Formula & Space group & Functional & Result & experiment \\
\hline
CoFeF$_{6}$ & P$\bar{1}$, #2 & r²SCAN+U & maximum local magnetic moment 4.06 Bohr magnetons; μ$_{0M}$ 0.12 T; min(E$_{non}$-FM) − E$_{FM}$ -139 meV per magnetic atom & - \\
O3-NaScO$_{2}$ & R$\bar{3}$m, #166 & DFT (r2SCAN) & density ρ 3.57 g/cm3; decomposition energy ΔE$_{d}$ (compound minus competing phases) -195 meV/atom; cohesive energy per atom 5.81 eV/atom & - \\
MgSeO$_{3}$ (magnesium selenite) & Pnma, #62 & DFT (r2SCAN) & density ρ 4.42 g/cm3; decomposition energy ΔE$_{d}$ (compound minus competing phases) 37 meV/atom; cohesive energy per atom 4.31 eV/atom & - \\
Ca$_{3}$MoO$_{6}$ & R$\bar{3}$, #148 & r²SCANh & V/N 14 Å^3/atom & - \\
K2TlPaTe4 & I-42m & r²SCAN+rVV10 & calculated band-gap energy 0.7 eV & - \\
Li$_{3}$Ni$_{3}$ReO$_{8}$ & R$\bar{3}$m, #166 & r²SCAN+U & density ρ 5.70 g/cm3; decomposition energy ΔE$_{d}$ (compound minus competing phases) 115 meV/atom & - \\
ZrSeS & P3m1, #156 & r²SCAN+rVV10 & density ρ 4.62 g/cm3; decomposition energy ΔE$_{d}$ (compound minus competing phases) 0 meV/atom; cohesive energy per atom 5.60 eV/atom & - \\
W4Re2C5 & R-3m & DFT (r2SCAN) & G-modulus 278 GPa; E 679 GPa & - \\
BaSr$_{2}$F$_{6}$ & P$\bar{3}$m1, #164 & hybrid DFT (HSE06) & calculated band-gap energy 8.8 eV & - \\
Sr2Pb & Pnma & DFT (PBE) & formation energy per atom -0.6 eV/atom & - \\
CsSc(SH)$_{4}$ & I$\bar{4}$, #82 & QSGW & QSGW direct band gap 6.79 eV & - \\
Zr3TiNi2 & Fmm2 & DFT (r2SCAN) & density ρ 6.96 g/cm3; decomposition energy ΔE$_{d}$ (compound minus competing phases) 33 meV/atom; cohesive energy per atom 5.45 eV/atom; electronic density of states at the Fermi level N(E$_{F}$) 0.89 per eV per atom & - \\
GaGeTe & R-3m & rev-vdW-DF2 & V/N 28 Å^3/atom & - \\
Hg2SO4 & I-4m2 & DFT (r2SCAN) & V/N 19 Å^3/atom & Hg2SO4 (P2/c): volume = 16.61 Å³/atom (diffraction) \\
UO$_{2}$Cl$_{2}$ (uranyl chloride) & R$\bar{3}$, #148 & r²SCAN+U & formation energy per atom -2.5 eV/atom & UO2Cl2 (Pnma): formation enthalpy = -1243.9 kJ/mol, or -2.5784 eV/atom (298.15 K) \\
Y$_{2}$O(PO$_{4}$)F & Cc, #9 & DFT (r2SCAN) & magnetization M 0.0 μB per atom & - \\